Computed values

With DFT (PBE), we obtain for In2S in Pn-3m (remark: without LO-TO splitting) a top zone-centre optical mode of 106 cm⁻¹.
Calculations on TiW in Cmmm (-3% strain applied along the [010] axis) with PET-MAD-S 1.6 (machine-learned potential) (remark: without LO-TO splitting) yield a top zone-centre optical mode of 225 cm⁻¹.
Calculations on KNbO3 in Amm2 (+1.5% shear strain between [001] and [010]) with DFT (PBE) (remark: without LO-TO splitting) yield a top zone-centre optical mode of 610 cm⁻¹. Measurements on unstrained KNbO3 (orthorhombic perovskite, Amm2) find a highest zone-centre phonon of 600 cm⁻¹ (ceramic, 300 K, Raman).
With PBEsol+D3, we obtain for Mg2SeTe in Pmn21 (remark: without LO-TO splitting) a top zone-centre optical mode of 310 cm⁻¹.
With PET-MAD-S 1.6+D3(BJ) (machine-learned potential), we obtain for BeHg3Zn2Te6 in Cm (remark: without LO-TO splitting) a top zone-centre optical mode of 427 cm⁻¹.
Calculations on PbZnSSe in Pmm2 with MACE-MPA-0 (machine-learned potential) (remark: without LO-TO splitting) yield a top zone-centre optical mode of 222 cm⁻¹.
With rVV10, we obtain for NbW3Se8 in P-6m2 ((0001) in-plane biaxial strain of +2%) (remark: without LO-TO splitting) a top zone-centre optical mode of 290 cm⁻¹.
With SevenNet-0 (machine-learned potential), we obtain for CsCl-type MgPd (remark: without LO-TO splitting) a top zone-centre optical mode of 187 cm⁻¹.
With MACE-MPA-0 (machine-learned potential), we obtain for PbY2ZrO6 in R32 (remark: without LO-TO splitting) a top zone-centre optical mode of 623 cm⁻¹.
With MACE-MPA-0 (machine-learned potential), we obtain for SrGeO3 in R32 (under an applied pressure of 20 GPa) (remark: without LO-TO splitting) a top zone-centre optical mode of 805 cm⁻¹.
With PET-OMat-S (machine-learned potential), we obtain for a 2D sheet of MnBi2S4 (remark: without LO-TO splitting) a top zone-centre optical mode of 273 cm⁻¹.
With r2SCAN meta-GGA, we obtain for SnSi3 in R3m (+1.5% uniaxial strain along [11-20]) (remark: without LO-TO splitting) a top zone-centre optical mode of 472 cm⁻¹.
With PBE+D3(BJ), we obtain for WSTe in R3m (remark: without LO-TO splitting) a top zone-centre optical mode of 393 cm⁻¹.
With PET-OMAD-S (machine-learned potential), we obtain for HfWO5 in Pm (remark: without LO-TO splitting) a top zone-centre optical mode of 889 cm⁻¹.
With MACE-MPA-0 (machine-learned potential), we obtain for MoTa3Co8 in P3m1 (remark: without LO-TO splitting) a top zone-centre optical mode of 321 cm⁻¹.
With PET-OMat-S (machine-learned potential), we obtain for SnPt3 in Pm-3m (at the lattice parameters of VPt3) (remark: without LO-TO splitting) a top zone-centre optical mode of 219 cm⁻¹.
With PET-OMat-S (machine-learned potential), we obtain for Ni4GeSi3 in Pm (remark: without LO-TO splitting) a top zone-centre optical mode of 391 cm⁻¹.
Calculations on RbTlPtI6 in F-43m with DFT (PBEsol) (remark: without LO-TO splitting) yield a top zone-centre optical mode of 187 cm⁻¹.
Calculations on AgSnN in P63mc with SevenNet-0 (machine-learned potential) (remark: without LO-TO splitting) yield a top zone-centre optical mode of 507 cm⁻¹.
With rev-vdW-DF2, we obtain for 1T-SnSe2 in P-3m1 (remark: without LO-TO splitting) a top zone-centre optical mode of 234 cm⁻¹.
With PBE+D3(BJ), we obtain for Ag2CaH2Cl2 in P4/mmm (remark: without LO-TO splitting) a top zone-centre optical mode of 1664 cm⁻¹.
Calculations on FeOCl-type TiNBr ((001) in-plane biaxial strain of +1.5%, no out-of-plane cell relaxation) with DFT-LDA (remark: without LO-TO splitting) yield a top zone-centre optical mode of 634 cm⁻¹.
With DFT-LDA, we obtain for CuPt-ordered InGaAs2 in R3m (remark: without LO-TO splitting) a top zone-centre optical mode of 254 cm⁻¹.
With DFT (PBE), we obtain for a 2D sheet of WSe2 (remark: without LO-TO splitting) a top zone-centre optical mode of 289 cm⁻¹.